Computed values

* Zr<sub>2</sub>Ta<sub>2</sub>SiGe in Cmcm, no. 63: r2SCAN+D3(BJ)-ATM volume 18 Å³/atom
* BaMgBiH in P3m1: PBEsol volume 26 Å³/atom
* Mg<sub>2</sub>ZnTe<sub>3</sub> in Cc, no. 9: PBEsol volume 31 Å³/atom
* Ge<sub>2</sub>SnS<sub>2</sub>Se in P3m1, no. 156: PET-OMat-S (machine-learned potential) volume 24 Å³/atom
* MgZnO<sub>2</sub> in I4<sub>1</sub>/amd, no. 141, at p = 2.5 GPa: PBEsol+U volume 9 Å³/atom
* TlSe-type thallium indium ditelluride in I4/mcm, no. 140: r2SCAN volume 34 Å³/atom; vs experiment: volume = 32.38 Å³/atom (diffraction)
* Mn<sub>3</sub>Co in Pm-3m, no. 221: mBEEF (remark: doubtful) volume 10 Å³/atom
* Nb2ZnC in P63/mmc, +2% biaxial strain in the (10-10) plane: r2SCAN volume 15 Å³/atom
* Mn<sub>4</sub>GaC in I422, no. 97: MS-B86bl (remark: not the ground state; doubtful) volume 10 Å³/atom
* AuCd<sub>2</sub>AlSe<sub>4</sub> in I-42m, no. 121: r2SCAN volume 26 Å³/atom
* GaAl<sub>2</sub>P<sub>3</sub> in P3m1, no. 156, at p = 2 GPa: PBEsol volume 20 Å³/atom
* AuCuHgSnS4 in I-4: PBE0 volume 23 Å³/atom
* NaLiCuPS<sub>4</sub> in I-4, no. 82, ε<sub>biax</sub> = +1.6% in the (001) plane: PBEsol volume 19 Å³/atom
* TaPt in Cmcm, no. 63, ε<sub>biax</sub> = +3% in the (010) plane: BEEF-vdW volume 18 Å³/atom
* MgScSe<sub>2</sub> in R-3m, no. 166: HISS volume 20 Å³/atom
* HfO2 in Pca21: PET-OMAD-S+D3(BJ) (machine-learned potential) volume 11 Å³/atom; vs experiment: HfO2 (P21/c): volume = 11.53 Å³/atom (diffraction)